Computed values

- (100)-oriented RhLaMgGe2 surface (I-4m2, no. 119), 6.2 Å thin film: r²SCAN+SOC work function 3.67 eV
- Al2GaAs3 (Cmc2_1, no. 36): DFT-HSE06 lattice constant a 12.03 Å, lattice constant b 6.942 Å, lattice constant c 6.594 Å, density 4.203 g/cm³, mean distance to the nearest neighbour 2.457 Å, shortest distance between two atoms 2.457 Å
- ZrNb3C3 (R3m), (11-20) surface, 7.9 Å film: HISS work function 3.33 eV
- Sn3TiS7Se (R3m, no. 160), As-for-S substitution (site 3 of 3), 1/14 substitution: DFT (LDA) substitution energy 1.43 eV
- AlCd2AgS4 (I-42m, no. 121): DFT-HSE06 energy of formation -0.85 eV per atom
- Y2C3N6 (C2/m, no. 12), Mn-for-Y substitution, 1/6 substitution: PBEsol+DMFT largest lasting moment of a d shell in the paramagnet 4.043 μB, largest instantaneous moment of a d shell 4.133 μB
- Ni8SnAs2 (P-1): PET-OMat-S (machine-learned potential) volume 12.5 Å³ per atom
- Pb4SSe3 (C2/m, no. 12): DFT-PBEsol energy of formation -0.54 eV per atom
- Ga4In2P5As (R3, no. 146), S-for-P substitution (next to 4 Ga), 1/10 substitution: PBEsol+D3(BJ) (remark: doubtful: it includes the strain energy of another functional's geometry) substitution energy 0.17 eV
- Co3CaB2 (P6/mmm, no. 191), neutral Co-site vacancy, 36-atom cell, chemical potentials of the pure elements: DFT-HSE06 (remark: doubtful: it includes the strain energy of another functional's geometry) defect formation energy 2.36 eV
- (010)-oriented Zn3MgSSe3 surface (Cm, no. 8), 6.0 Å thin film: DFT-r2SCAN surface energy 0.47 J/m²
- ReWTaS6 (Cm, no. 8): optB88-vdW mean electron mass 0.94 electron masses
- BiIn2RuO8 (Cmmm, no. 65), neutral Ru-on-In antisite defect, 24-atom cell, chemical potentials of the pure elements: MACE-MPA-0 (machine-learned potential) defect formation energy 1.15 eV
- NbTi5C2N4 (P3m1, no. 156), neutral Ti-site vacancy (site 4 of 5), 48-site supercell: DFT-HSE06 (remark: doubtful: the cells may differ in a second way, such as a distortion that only some of them made, so their differences needn't come from the stated change) density of states within about 0.4 eV of the Fermi level 0.243 states/eV per atom
- (001)-oriented CuBaAs surface (P2_13, no. 198), 9.9 Å thin film: DFT-PBEsol ionization potential 3.01 eV
- Sn3InAl2Ir4 (Pm, no. 6): PET-OMat-S (machine-learned potential) shear modulus (Hill average) 50.51 GPa, Young's modulus (Hill average) 135.1 GPa, highest zone-centre vibration of the computed cell 290.2 cm⁻¹, energy of mixing from Ir4In3Sn3 and Ir4Al3Sn3 in the P2/m structure -4.145 meV/atom, Poisson's ratio (Hill average) 0.337, longitudinal speed of sound in a polycrystal 4.230 km/s
- (101)-oriented InAu2 surface (I4/mcm, no. 140), 13.6 Å thin film: HSE12s (remark: doubtful) density of states within about 0.2 eV of the Fermi level 0.279 states/eV per atom
- ZrS3 (P2_1/m, no. 11), ultrathin sheet, 1 layer thick: rVV10 ionization potential 6.15 eV
- CoAsS (P213): revTPSS onset of strong absorption (10 per μm) 1.459 eV, reflectance at 589 nm 53.58 %, refractive index at 589 nm 5.066, extinction coefficient at 589 nm 2.619, refractive index at 193 nm 1.284, extinction coefficient at 193 nm 2.065
- (001)-oriented CdTe surface (Pnma, no. 62), 7.7 Å thin film: Stillinger-Weber (force field) (remark: doubtful: the cells may differ in a second way, such as a distortion that only some of them made, so their differences needn't come from the stated change) surface energy 0.18 J/m²
- wulfenite (MoPbO4) (I4_1/a, no. 88): mBEEF volume 15.4 Å³ per atom [experimental value: volume = 14.88 Å³/atom (diffraction)]
- RbSO4F (P-1, no. 2), N-for-O substitution (site 4 of 4), 1/16 substitution: optPBE-vdW computed widest gap near the Fermi level 2.680 eV, computed gap between filled and empty levels 1.720 eV
- AlGa3N3P (Pm, no. 6), neutral Ga-site vacancy (site 1 of 3), 32-site supercell: DFT-r2SCAN mean outward shift of the defect site's first shell of neighbours 0.035 Å, largest shift of a host atom 0.490 Å
- Hf2ZrTi2S10 (P3m1), Br substituting for S (site 8 of 10), 1 in 30: MACE-MPA-0 (machine-learned potential) (remark: doubtful: it includes the strain energy of another functional's geometry) substitution energy 0.00 eV
- (100)-oriented Ni7As2Te surface (I4/mmm, no. 139), 7.6 Å thin film: DFT-r2SCAN work function 4.74 eV
- Al4PAs3 (I-42m, no. 121), neutral Al-on-As antisite defect (site 2 of 2), 64-site supercell: DFT-PBEsol net spin moment of the cell 2 μB, largest spin moment on one atom 0.332 μB
- Ni2Ir3La (P6/mmm, no. 191), neutral La-on-Ni antisite defect, 36-site supercell: DFT-r2SCAN mean outward shift of the defect site's first shell of neighbours 0.162 Å, largest shift of a host atom 0.188 Å
- Zn3PdSr4 (Pmm2, no. 25): r²SCAN+SOC density of states within about 0.4 eV of the Fermi level 0.664 states/eV per atom
- Mg3Pt12Ag (P4/mmm), In substituting for Mg (site 1 of 2), 1 in 6: DFT-r2SCAN lattice constant a 3.960 Å, lattice constant c 15.73 Å, mean distance from the doped site to its 12 nearest neighbours 2.813 Å, change in volume per atom 0.861 %
- Ge2VF8 (C2/m, no. 12), neutral Li interstitial, 33-site supercell: r²SCAN+D3(BJ) largest shift of a host atom 0.876 Å
- Ge3Si5 (I-42m, no. 121), P-for-Ge substitution (site 1 of 2), 1/12 substitution: DFT (LDA) (remark: doubtful: it includes the strain energy of another functional's geometry) substitution energy 0.18 eV
- Ta2NbWC4 (R3m), (11-20) surface, 4.7 Å film: DFT-r2SCAN surface energy 3.24 J/m²